{"compound": "Pd₂GeSi", "space_group": "No. 26", "method": "MACE-MPA-0 (machine-learned potential)", "Voigt–Reuss–Hill shear modulus [GPa]": 49.78, "VRH-averaged elastic modulus E [GPa]": 131.6, "ν (Hill average)": 0.322, "longitudinal acoustic velocity (polycrystalline average) [km/s]": 4.758, "transverse elastic wave velocity in the polycrystal [km/s]": 2.436, "ΘD (elastic) [K]": 325.7}
{"compound": "CoNiSi₄", "space_group": "No. 123", "system": "under biaxial strain of -3.6% in the (001) plane, other dimensions fixed", "method": "revPBE", "density of states within about 0.2 eV of the Fermi energy [states/eV per atom]": 0.171, "total energy per atom referenced to zero strain [meV atom⁻¹]": 41.94, "average in-plane stress (tensile positive) [GPa]": -15.56}
{"compound": "Rb₃NbO₈", "space_group": "No. 121", "method": "DFT-r2SCAN", "enthalpy of formation [eV/atom]": -1.53}
{"compound": "Mg4GeSnO8", "space_group": "P2/m", "system": "on the lattice of Mg4HfSnO8", "method": "LDA+U", "CBM effective mass [m_0]": 0.28}
{"compound": "cubic perovskite SrTaO3", "space_group": "Pm-3m", "method": "DFT-PBEsol", "enthalpy of formation [eV/atom]": -2.98}
{"compound": "Ni3TeO6", "space_group": "R3", "system": "-1% biaxial strain in the (0001) plane", "method": "DFT-PBEsol", "lattice parameter a [angstrom]": 5.018, "c [angstrom]": 13.90, "volumetric mass density [g/cm^3]": 6.571, "mean NN distance [angstrom]": 1.978, "shortest center-to-vertex distance in the Ni coordination polyhedron [angstrom]": 1.983, "maximum first-shell bond length around nickel [angstrom]": 2.118, "measured": "unstrained Ni3TeO6 (trigonal (rhombohedral lattice), corundum-related, R3): a = 5.11, c = 13.74 Å (300 K, hexagonal setting, X-ray diffraction)"}
{"compound": "wurtzite aluminium arsenide", "system": "applied [0001]–[112̄0] shear of +4.5%", "method": "GW (G0W0@PBEsol)", "calculated minimum direct band gap [eV]": 2.429, "measured": "unstrained AlAs (zincblende, F-43m): smallest direct gap = 2.95 eV (300 K)"}
{"compound": "FeIrPd₂", "space_group": "No. 225", "method": "BLYP", "net magnetic moment μ [μ_B/atom]": 0.89}
{"compound": "Ga6P5As", "space_group": "P3m1", "system": "+4.5% shear strain between [0001] and [1-100]", "method": "DFT-r2SCAN", "calculated electronic band gap [eV]": 1.34}
{"compound": "LaIrGe", "space_group": "No. 109", "method": "DFT-PBE", "mean atomic volume [Å³/atom]": 23.0}
{"compound": "Fe₇IrMnNi₅", "space_group": "No. 99", "method": "DFT-PBEsol", "remark": "doubtful", "density of states within about 0.4 eV of the Fermi energy [states/eV per atom]": 0.985, "near-EF spin polarization [%]": -20.49, "maximum site-projected spin moment [Bohr magnetons]": 2.592}
{"compound": "Hg₂SSe", "space_group": "No. 160", "method": "Stillinger-Weber (force field)", "incompressibility [GPa]": 59}
{"compound": "Mo₄S₇Se", "space_group": "No. 6", "method": "GFN1-xTB (tight binding)", "remark": "doubtful: it relaxed to a cell whose proportions differ from the given one's by over 8%", "mean atomic volume [Å³/atom]": 18.2}
{"compound": "EuIr₄In₂Si₄", "space_group": "No. 121", "method": "PBE+U", "mean atomic volume [Å³/atom]": 18.5}
{"compound": "Li₂CdSiO₄", "space_group": "No. 12", "system": "-2.4% isotropic strain within the (001) plane", "method": "HSE06@PBE", "calculated electronic band gap [eV]": 3.84}
{"compound": "Sc₄InN₅", "space_group": "No. 166", "method": "PET-MAD-S 1.6 (machine-learned potential)", "frequency of the lowest Γ-point optical mode (negative values denote imaginary frequencies) [cm-1]": 106.4}
{"compound": "Cd₂Zn₂Se₃Te", "space_group": "No. 25", "method": "HSE06@PBE", "calculated electronic band gap [eV]": 1.14}
{"compound": "Ni₃Cu₅", "space_group": "No. 10", "system": "-0.75% isotropic strain within the (010) plane", "method": "EAM (force field)", "mean atomic volume [Å³/atom]": 11.5}
{"compound": "RbKBrI", "space_group": "No. 123", "method": "revPBE+D3", "mean atomic volume [Å³/atom]": 47.6}
{"compound": "NiAs₃", "space_group": "No. 204", "system": "constrained to the NiP₃ lattice", "method": "DFT-r2SCAN", "density of states within about 0.4 eV of the Fermi energy [states/eV per atom]": 0.406}
{"compound": "La₃Sc₂N₅", "space_group": "No. 12", "system": "under 3 GPa pressure", "method": "MACE-MPA-0+D3(BJ) (machine-learned potential)", "mean atomic volume [Å³/atom]": 14.9}
{"compound": "TiGeO₄", "space_group": "No. 65", "method": "rigid-ion Morse (force field)", "mean atomic volume [Å³/atom]": 9.9}
{"compound": "antiperovskite silver sulfoiodide", "space_group": "No. 221", "method": "DFT-PBE", "relative energy vs. the R32 polymorph [meV atom⁻¹]": 39.20}
{"compound": "Sn₅MgO₆", "space_group": "No. 99", "system": "under 4 GPa pressure", "method": "r²SCAN+D3(BJ)", "mean atomic volume [Å³/atom]": 15.7}